First-principles data

At the PET-OMat-S (machine-learned potential) level, VMoC2 (R-3m) shows a bulk modulus B0 of 288 GPa. At the HSE06 level, a sheet of MoS2 shows an electron affinity (EA) of 4.19 eV. At the r²SCAN level, ordered Ba₀.₅Ca₀.₅NbO₃ (P4/mmm, #123) shows an electronic density of states near the Fermi level (within about 0.2 eV) of 0.242 states/eV per atom. Experimentally, GaAs (F-43m) has a volume of 22.59 Å³/atom (diffraction). At the PBE+D3 level, WZ gallium monoarsenide shows a V/N of 23.8 A^3/atom. At the PBE level, V3Mn3Sn2 (Pm) (+1% uniaxial strain along [010]) (remark: doubtful) shows an electronic density of states near the Fermi level (within about 0.2 eV) of 0.699 states/eV per atom, a spin polarization near the Fermi level of 10.51 % and a largest atomic spin magnetic moment of 2.342 μ_B. At the PBEsol level, Co3 Fe3 Si2 (R3m, #160) (+1% biaxial strain in the (0001) plane) shows an electronic density of states near the Fermi level (within about 0.2 eV) of 0.443 states/eV per atom, a spin polarization near the Fermi level of -0.31 % and a largest atomic spin magnetic moment of 2.689 μ_B. At the r²SCAN level, Cr1 Ge2 O7 Rb3 (P6₃/mmc, #194) shows a largest atomic spin magnetic moment of 2.850 μ_B. According to PBEsol, ordered Mg₀.₅Zn₀.₅Se (P3m1, #156) (P3m1 order with 38% unlike pairs) has a V/N of 24.8 A^3/atom. At the PBEsol level, As3 Ca2 In3 (P4mm, #99) (+1% uniaxial strain along [110]) shows an electronic density of states near the Fermi level (within about 0.2 eV) of 0.284 states/eV per atom, a strain energy per atom of 0.399 meV atom⁻¹ and an applied uniaxial stress (σ > 0 for tension) of 0.587 GPa. According to r²SCAN+SOC, Cu3 Pt1 Sn4 (P2/m, #10) (-1% biaxial strain in the (010) plane) (remark: doubtful) has an electronic density of states near the Fermi level (within about 0.2 eV) of 0.327 states/eV per atom. According to LDA, ordered MgHf₀.₅Zr₀.₅O₃ (P4/mmm, #123) has a computed band gap Eg of 0.71 eV. According to rev-vdW-DF2, Be1 Pb1 S1 Te1 (R3m, #160) (+2.4% uniaxial strain along [11-20]) has an average electron speed at the Fermi level of 10.53 10⁵ m/s, a strain energy per atom of 0.440 meV atom⁻¹ and an applied uniaxial stress (σ > 0 for tension) of 0.273 GPa. At the SevenNet-0 (machine-learned potential) level, As1 Ba2 O6 Ta1 (P4/mmm, #123) shows a V/N of 14.5 A^3/atom. In the lab, Sr1 Zn2 (Imma) shows a volume of 24.28 Å³/atom (diffraction). At the PBEsol level, Sr1 Zn2 (Cmmm, #65) shows a V/N of 24.1 A^3/atom. According to PBEsol, Co2 Ni3 Si10 (Immm, #71) (+2% biaxial strain in the (001) plane) has a V/N of 13.0 A^3/atom. According to TPSS, K1 Nb2 O6 Y1 (P4/mmm, #123) has an electronic density of states near the Fermi level (within about 0.2 eV) of 0.304 states/eV per atom. At the PBE level, Si2N2O (Cmc21) (+1% biaxial strain in the (001) plane) shows a computed minimum direct band gap of 4.789 eV. According to r²SCAN, Si2 Ti1 V1 (Cmmm, #65) (+3% uniaxial strain along [001], other dimensions held) has a computed band gap Eg of 0.00 eV. At the r²SCAN level, Br4 Cr4 O1 S3 (Pmm2, #25) shows a magnetization M of 1.00 Bohr magnetons per atom. At the PBE level, C1 N3 Ti4 (Cmmm, #65) shows an electronic density of states near the Fermi level (within about 0.2 eV) of 0.358 states/eV per atom. According to PBEsol, P4 Tl1 Y3 (Pm3̄m, #221) has a heat of formation of -1.09 eV atom⁻¹. At the PBE level, HfZr2TiN4 (Pmm2) (-0.75% uniaxial strain along [100]) shows a computed band gap Eg of 0.00 eV. At the PBE level, O6 Pb2 Sn1 Ti1 (P4/mmm, #123) shows a unit-cell edge length a of 4.053 angstrom, a lattice parameter c of 8.052 angstrom, a ρ_calc of 8.497 g cm⁻³ and a ⟨dNN⟩ of 2.156 angstrom. According to r²SCAN, ordered Ta₀.₅Nb₀.₅VO₅ (Pm, #6) (remark: doubtful: it includes the strain energy of another functional's geometry) has a heat of formation of -2.66 eV atom⁻¹. At the GFN1-xTB (tight binding) level, ordered InP₀.₇₅As₀.₂₅ (Amm2, #38) (remark: without LO-TO splitting) shows a maximum zone-center phonon frequency (no LO-TO splitting) of 330 cm^-1. At the PBEsol+D3 level, an ultrathin sheet of GaS (gallium monosulfide) shows an electron effective mass m* of 0.52 m₀. According to rSCAN, ordered HfSi₀.₅Ge₀.₅O₄ (Pmmm, #47) (remark: doubtful: it includes the strain energy of another functional's geometry) has a heat of formation of -2.95 eV atom⁻¹. According to HSE06, Al4 Ga1 N6 Sc1 (Cm, #8) has a computed band gap Eg of 4.79 eV. At the PBE level, HfNb2C3 (C2/m) shows a ρ_calc of 9.511 g cm⁻³, a ⟨dNN⟩ of 2.255 angstrom, a unit-cell edge length a of 5.549 angstrom, a b of 9.612 angstrom, a lattice parameter c of 5.559 angstrom and a lattice parameter β (conventional cell) of 109.4 °. At the WC level, LiVF3 (R-3) (+0.5% biaxial strain in the (0001) plane) shows a magnetization M of 0.00 Bohr magnetons per atom. According to LDA, Mn2 N1 Zn2 (Cmmm, #65) (remark: not the ground state; doubtful: it includes the strain energy of another functional's geometry) has a heat of formation of -0.12 eV atom⁻¹. According to PBE, Cl1 La4 O4 P1 (C2/m, #12) (on the lattice of Y4PO4Cl) has a computed minimum direct band gap of 1.151 eV.